{"formula": "cuprite (Cu₂O)", "case": "+2.25% shear strain between [001] and [110]", "xc": "DFT-LDA", "theoretical minimum direct band gap [eV]": 0.588, "expt.": "unstrained Cu2O (Pn-3m): band gap = 2.02 eV"}
{"formula": "Zn₃MgS₃Te", "sg": "P3m1, #156", "case": "-1.5% uniaxial strain along [11-20]", "xc": "HSE06 hybrid DFT", "theoretical minimum direct band gap [eV]": 1.249}
{"formula": "CdHgZn2S4", "sg": "Cm", "case": "-3% biaxial strain in the (100) plane", "xc": "HSE06@PBE", "theoretical minimum direct band gap [eV]": 1.795}
{"formula": "Sr2TiSnO6", "sg": "Pmm2", "case": "at 2.5 GPa", "xc": "DFT-LDA", "theoretical minimum direct band gap [eV]": 2.699}
{"formula": "Sc2GaAlO6", "sg": "Cm", "case": "+2.4% biaxial strain in the (100) plane", "xc": "DFT-LDA", "theoretical minimum direct band gap [eV]": 3.620}
{"formula": "AlIn₃As₄", "sg": "Cm, #8", "xc": "HSE06@PBE", "theoretical minimum direct band gap [eV]": 0.839}
{"formula": "Al4Se3S", "sg": "P3m1", "case": "on the lattice of Ga4Se3S", "xc": "PBE0@PBE", "theoretical minimum direct band gap [eV]": 3.450}
{"formula": "HgCd₂MgS₄", "sg": "P3m1, #156", "xc": "DFT (PBE)", "theoretical minimum direct band gap [eV]": 0.802}
{"formula": "NbNO", "sg": "I4₁md, #109", "case": "+3% biaxial strain in the (001) plane, other dimensions held", "xc": "LAK", "theoretical minimum direct band gap [eV]": 1.889, "expt.": "NbNO (P21/c): band gap = 2.1 eV (film)"}
{"formula": "ZnMgO₂", "sg": "R3m, #160", "case": "+1% biaxial strain in the (0001) plane", "xc": "r2SCAN meta-GGA", "theoretical minimum direct band gap [eV]": 2.092, "expt.": "ZnMgO2 (alloy, P63mc): band gap = 4.5 eV (film)"}
{"formula": "Nb2O5", "sg": "Cmmm", "case": "-1.2% uniaxial strain along [100]", "xc": "revPBE", "theoretical minimum direct band gap [eV]": 2.091, "expt.": "unstrained Nb2O5 (orthorhombic, Pbam): band gap = 3.5 eV"}
{"formula": "rhombohedral AlLaO₃", "case": "+1.6% uniaxial strain along [1-100]", "xc": "HSE06@PBE", "theoretical minimum direct band gap [eV]": 5.411, "expt.": "unstrained AlLaO3 (R-3c): band gap = 5.6 eV (single crystal, optical measurement)"}
{"formula": "ZnBe₃O₃Se", "sg": "Pm, #6", "case": "-1.5% uniaxial strain along [100]", "xc": "HSE06@PBE", "theoretical minimum direct band gap [eV]": 1.399}
{"formula": "BiAsS₃", "case": "isolated sheet", "xc": "revPBE", "theoretical minimum direct band gap [eV]": 1.340}
{"formula": "AlGaAsSb", "sg": "Pmm2, #25", "case": "-2% biaxial strain in the (001) plane", "xc": "DFT (PBE)", "remark": "doubtful: the gap is so narrow that the bands may be crossed or inverted", "theoretical minimum direct band gap [eV]": 0.237}
{"formula": "Mg₂CaAs₂", "sg": "P3̄m1, #164", "case": "+1.6% biaxial strain in the (0001) plane, other dimensions held", "xc": "DFT (PBEsol)", "theoretical minimum direct band gap [eV]": 1.362}
{"formula": "SnGeN₂", "sg": "Ima2, #46", "case": "-1% biaxial strain in the (001) plane", "xc": "PBE0@PBE", "theoretical minimum direct band gap [eV]": 2.809}
{"formula": "PbMgO₂", "sg": "P4mm, #99", "xc": "PBE+D3(BJ)", "theoretical minimum direct band gap [eV]": 2.367}
{"formula": "Sn2SSe", "sg": "Amm2", "case": "-1% biaxial strain in the (001) plane", "xc": "DFT-LDA", "remark": "doubtful: the gap is so narrow that the bands may be crossed or inverted", "theoretical minimum direct band gap [eV]": 0.778}
{"formula": "β-SiC", "case": "+1.2% shear strain between [001] and [110]", "xc": "GW (G₀W₀@PBE)", "theoretical minimum direct band gap [eV]": 5.514, "expt.": "unstrained SiC (cubic, F-43m): smallest direct gap = 6.0 eV (300 K)"}
{"formula": "SnFCl", "sg": "P4/nmm", "xc": "HSE06@PBE", "theoretical minimum direct band gap [eV]": 3.936}
{"formula": "Bi₂Te₃", "sg": "R3̄m, #166", "xc": "B3LYP", "theoretical minimum direct band gap [eV]": 0.912, "expt.": "smallest direct gap = 0.18 eV"}
{"formula": "cubic antiperovskite Ba₃NAs", "case": "-0.5% uniaxial strain along [111]", "xc": "PBE0", "theoretical minimum direct band gap [eV]": 0.849}
{"formula": "ilmenite-type TaLiO₃", "xc": "HSE06@PBE", "theoretical minimum direct band gap [eV]": 6.334, "expt.": "TaLiO3 (R3c): smallest direct gap = 4.9 eV (298 K)"}
{"formula": "CdHgSe₂", "sg": "P3m1, #156", "xc": "HSEsol", "theoretical minimum direct band gap [eV]": 0.493}
{"formula": "ZrMg₂SiO₆", "sg": "Pmm2, #25", "xc": "HSEsol", "theoretical minimum direct band gap [eV]": 4.669}
{"formula": "GeSi₅N₈", "sg": "I4̄, #82", "xc": "HSE06@PBE", "theoretical minimum direct band gap [eV]": 5.381}
{"formula": "AlYO₃", "sg": "R32, #155", "xc": "AM05", "theoretical minimum direct band gap [eV]": 4.662}
{"formula": "Zr₃HfO₈", "sg": "P4̄2m, #111", "case": "+2% biaxial strain in the (001) plane, other dimensions held", "xc": "HSE06@PBE", "theoretical minimum direct band gap [eV]": 5.932}
{"formula": "PbCa₂O₄", "sg": "Pbam, #55", "xc": "PBE0@PBE", "theoretical minimum direct band gap [eV]": 3.727}
{"formula": "K2SeO", "sg": "P63mc", "xc": "PBE0@PBE", "theoretical minimum direct band gap [eV]": 2.953}
{"formula": "MoSSe", "sg": "P3m1, #156", "case": "+1.5% biaxial strain in the (0001) plane, other dimensions held", "xc": "HSE06@PBE", "theoretical minimum direct band gap [eV]": 1.142}